Simulation summary

Within PBEsol, the silver arsenide Ag5As (R32, no. 155) is found to have a volume of 17.0 Å³ per atom.
Within PBE, the hafnium vanadium carbide HfV3C4 (C2/m, no. 12) is found to have a density of states within about 0.2 eV of the Fermi level of 0.509 states/eV per atom.
Within SevenNet-0 (machine-learned potential), α-Sr2CrO4 (I4/mmm) is found to have a volume of 13.4 Å³ per atom. Experiment gives Sr2CrO4 (Pna21) a volume of 14.80 Å³/atom (diffraction).
Within PBE+D3(BJ), the lead titanium iodide PbTiI6 (R3, no. 146) is found to have a volume of 38.3 Å³ per atom.
HfTi5N6 (P-6m2) (on the lattice of HfZr5N6) was studied in PBEsol, where its density of states within about 0.4 eV of the Fermi level equals 0.470 states/eV per atom.
Mg2GaVP4 (I-4) (+1% biaxial strain in the (100) plane) was studied in r2SCAN (remark: without LO-TO splitting), where its highest zone-center phonon equals 415 cm⁻¹.
Within PBE, Co2PdPtCu4 intermetallic (P4mm, no. 99) (with the lattice vectors of Co2NiPtCu4) is found to have a density of states within about 0.2 eV of the Fermi level of 0.695 states/eV per atom, a spin polarisation near the Fermi level of -49.06 % and a largest spin moment on one atom of 1.773 μB.
the magnesium zinc oxide Mg2ZnO3 (P-6m2, no. 187) was studied in BLYP+D3 (remark: doubtful: it includes the strain energy of another functional's geometry), where its energy relative to the P-3m1 order equals -3.842 meV/atom.